tetragonal NiSi₂ (I4/mmm)
functional: DFT-r2SCAN
density of states at the Fermi level: 0.471 states/eV per atom
Fermi-surface average of v_F: 7.108 10⁵ m/s
energy relative to the fluorite phase: 459.1 meV per atom

trigonal ordered Cd₀.₅Zn₀.₅S (P3m1), -3.6% uniaxial strain along [0001]
functional: DFT-PBEsol
lowest zone-center optical phonon frequency (negative if imaginary): 49.75 1/cm
average electronic part of the relative permittivity: 6.150

orthorhombic W₂SO₉ (Cmmm)
functional: DFT-PBE
E_form: -1.41 eV/atom

monoclinic ZrSiGeO₆ (P2)
functional: rigid-ion Morse (force field)
V/N: 19.0 Å³ per atom

orthorhombic Ti₂RuIrO₈ (Cmm2)
functional: SevenNet-0 (machine-learned potential)
Hill shear modulus: 64.98 GPa
modulus of elasticity (Hill average): 177.6 GPa

trigonal Sn₃MoS₂Se₆ (P3m1)
functional: rev-vdW-DF2
density of states N(E) averaged over approximately E_F ± 0.4 eV: 0.422 states/eV per atom

RuCoIrPtSi8 (Pmm2), +2.4% biaxial strain in the (001) plane
functional: DFT-PBEsol
maximum first-shell Pt–neighbour separation r_max: 2.554 Å

w-BN, +0.5% uniaxial strain along [0001]
functional: GW (G0W0 from PBE)
theoretical minimum direct energy gap: 10.23 eV
experimental value: BN (hexagonal (layered), P63/mmc): smallest direct gap = 6.42 eV (film, 300 K, photocurrent excitation spectroscopy)

tetragonal ordered In₀.₅Ga₀.₅N (P-4m2), +3% uniaxial strain along [001]
functional: HSE06@PBE
theoretical minimum direct energy gap: 1.246 eV
experimental value: In0.5Ga0.5N (alloy, wurtzite, P63mc): band gap = 1.75 eV (film, 295 K, optical absorption)

GeWTe₃, sheet
functional: DFT-PBEsol
ionization energy: 4.38 eV

monoclinic Hf₄PtSi₃ (Pm), +4.5% biaxial strain in the (001) plane, other dimensions held
functional: DFT (LDA)
density of states N(E) averaged over approximately E_F ± 0.2 eV: 0.631 states/eV per atom

smithsonite (ZnCO₃) (R-3c), +1.5% biaxial strain in the (0001) plane, other dimensions held
functional: WC
directionally averaged hole effective mass (harmonic mean): 1.727 m₀
ΔE vs. the undeformed cell: 5.161 meV per atom
average in-plane stress (tensile positive): 5.651 GPa

orthorhombic Cd₃CSe (Pmmm)
functional: SevenNet-l3i5 (machine-learned potential)
V/N: 22.4 Å³ per atom

orthorhombic Mn₂FeCo (Immm)
functional: revPBE
magnetic moment: 1.63 μB per atom

ScLuTa2O8 (P2)
functional: DFT-PBE
V/N: 12.4 Å³ per atom

orthorhombic SrCa₄Ni₁₇As₈ (Amm2)
functional: DFT-PBE
E_form: -0.45 eV/atom